Calculated properties

## BaGdS2 (R-3m), (0001)-plane biaxial strain: -3.6%, cell clamped out of plane
DFT-r2SCAN results
net magnetization: 1.77 Bohr magnetons per atom

## Rb2ZrBr5Cl (I4mm)
PET-OMAD-S (machine-learned potential) results
formation energy per atom: -1.80 eV/atom

## CsRbNa2SeS (Pmm2)
DFT-PBEsol results
remark: doubtful: it relaxed to a cell whose proportions differ from the given one's by over 8%
cell volume per atom: 30.0 Å3/atom

## CuLi2IrH6 (P-3m1), in the unit cell of NaLi2IrH6
DSH results
computed minimum vertical band gap: 5.161 eV

## Ge2Si2C (Imm2), -1.2% isotropic strain within the (100) plane
PET-OMat-S (machine-learned potential) results
cell volume per atom: 17.0 Å3/atom

## C15 ZrCr2 (Fd-3m)
DFT-r2SCAN results
Poisson's ratio (Hill): 0.377
isotropic aggregate V_P: 5.989 km s⁻¹
polycrystalline transverse sound velocity: 2.658 km s⁻¹
θ_D^el: 363.1 K

## CaInSn (P6_3/mmc)
WC results
remark: doubtful: it includes the strain energy of another functional's geometry
formation energy per atom: -0.46 eV/atom

## Mg3Be3Se5Te (P3m1)
DFT-PBEsol results
remark: doubtful
CBM effective mass: 0.20 m_e

## FeGaIn (Pmmm), ↑↓↑↓ spin stacking of (001) planes
DFT-PBEsol results
near-Fermi-level density of states (DOS, window half-width ≈ 0.4 eV): 0.734 states/eV per atom
highest spin moment of any atom: 0.956 Bohr magnetons
E − E_FM (reference started ferromagnetic): -6.58 meV per Fe atom

## Ni2AgIn2 (P3m1)
DFT-PBEsol results
near-Fermi-level density of states (DOS, window half-width ≈ 0.2 eV): 0.572 states/eV per atom
arithmetic mean of the Voigt and Reuss shear moduli: 37.62 GPa
Young's modulus (Voigt–Reuss–Hill average): 101.9 GPa
elastic stiffness coefficient c11: 170.1 GPa
elastic stiffness coefficient c12: 105.3 GPa
elastic stiffness coefficient c13: 70.93 GPa

## CsRbLi2Te2 (P4mm)
MACE-MPA-0 (machine-learned potential) results
bulk modulus B: 16 GPa

## Co2Al5 (P6_3/mmc), +1.6% isotropic strain within the (11-20) plane
SevenNet-0 (machine-learned potential) results
cell volume per atom: 14.0 Å3/atom
experiment: unstrained Co2Al5 (P63/mmc): volume = 13.67 Å³/atom (diffraction)

## Hf3Ti3CN2 (P31m)
BEEF-vdW results
near-Fermi-level density of states (DOS, window half-width ≈ 0.2 eV): 1.014 states/eV per atom

## Ga2AlN2As (P3m1), in the unit cell of Ga2AlN2P
LDA+SOC results
near-Fermi-level density of states (DOS, window half-width ≈ 0.2 eV): 0.152 states/eV per atom

## Fr2NaLiSe2 (P-4m2), +3% uniaxial strain along [100], other dimensions held
sX-LDA results
computed band gap E_g: 2.08 eV

## RuIr6Ni (P4/mmm)
SevenNet-0 (machine-learned potential) results
arithmetic mean of the Voigt and Reuss shear moduli: 70.06 GPa
Young's modulus (Voigt–Reuss–Hill average): 196.2 GPa
elastic stiffness coefficient c11: 390.7 GPa
elastic stiffness coefficient c12: 295.4 GPa
elastic stiffness coefficient c13: 296.7 GPa
elastic stiffness coefficient c33: 382.5 GPa

## SrCaSe4 (C2/m)
MACE-MPA-0 (machine-learned potential) results
remark: without LO-TO splitting
highest Γ-point phonon frequency: 188 cm-1

## NiAg2CuO4 (P2/m), +1% isotropic strain within the (001) plane
DFT-PBEsol results
remark: doubtful
cell volume per atom: 11.5 Å3/atom

## KZnN3O6 (R3)
DFT-HSE06 results
computed minimum vertical band gap: 4.005 eV

## Pd7Pb (Fm-3m), under an applied pressure of 2 GPa
EAM (force field) results
cell volume per atom: 16.1 Å3/atom

## MnAu2 (I4/mmm)
DFT-PBEsol results
elastic stiffness coefficient c12: 154.1 GPa
elastic stiffness coefficient c13: 135.2 GPa
elastic stiffness coefficient c33: 221.4 GPa
elastic stiffness coefficient c44: 71.91 GPa
highest spin moment of any atom: 3.858 Bohr magnetons
Poisson's ratio (Hill): 0.385
experiment: ordered moment = 3 μB (CaC2 type, for Mn)

## Pd2AgSb (P4/mmm)
BLYP results
formation energy per atom: -0.15 eV/atom

## Ag2GeS3 (Cmc2_1)
PET-OMat-S (machine-learned potential) results
formation energy per atom: -0.24 eV/atom
experiment: formation enthalpy = -198 kJ/mol (298 K, EMF)

## GaAlSb2 (P-4m2), P-4m2 order with 67% unlike pairs
DFT-r2SCAN results
computed band gap E_g: 0.72 eV